{"formula": "tetragonal ordered KI0.5Br0.5", "sg": "P4/mmm", "xc": "DFT-HSE06", "calculated band gap [eV]": 5.17}
{"formula": "rhombohedral ordered Ga0.5Al0.5Sb", "sg": "R3m", "xc": "GW (G0W0 from PBE)", "calculated band gap [eV]": 0.94}
{"formula": "rhombohedral GaO4YZn", "sg": "R3m", "case": "+1.6% (10-10) biaxial strain", "xc": "DFT-PBE", "calculated band gap [eV]": 2.09}
{"formula": "monoclinic AsBaGeNi2", "sg": "C2/m", "xc": "DFT-PBE", "calculated band gap [eV]": 0.00}
{"formula": "tetragonal scandium orthotantalate", "sg": "P-4m2", "case": "P = 4.5 GPa", "xc": "GW (G0W0 from PBE)", "calculated band gap [eV]": 3.82}
{"formula": "monoclinic GeS2Sb2Te2", "sg": "Cm", "case": "P = 1 GPa", "xc": "DFT-HSE06", "remark": "doubtful: the gap is so narrow that the bands may be crossed or inverted", "calculated band gap [eV]": 0.07}
{"formula": "TaN", "sg": "Fm-3m", "case": "on the lattice of VN", "measured": "unstrained TaN (ε, hexagonal B35): band gap 0 eV (a metal, no gap)", "xc": "vdW-DF", "calculated band gap [eV]": 0.00}
{"formula": "hexagonal ordered Mo0.5W0.5Se2", "sg": "P-6m2", "measured": "Mo0.5W0.5Se2 (monolayer, P63/mmc): optical gap 1.65 eV (monolayer, 12 K, photoluminescence)", "xc": "DFT-PBE", "calculated band gap [eV]": 0.79}
{"formula": "rhombohedral F2H2InLi", "sg": "R3m", "case": "P = 8 GPa", "xc": "PBE0@PBE", "calculated band gap [eV]": 3.98}
{"formula": "alpha-trisilicon tetranitride", "measured": "optical gap 5.6 eV (powder, diffuse reflectance edge)", "xc": "HSEsol", "calculated band gap [eV]": 6.00}
{"formula": "rhombohedral ordered PbZr0.5Hf0.5O3", "sg": "R3m", "xc": "GLLB-SC", "calculated band gap [eV]": 5.30}
{"formula": "NbCoAl2", "sg": "P4/mmm", "case": "+2.25% shear strain between [110] and [001]", "xc": "DFT-PBEsol", "calculated band gap [eV]": 0.00}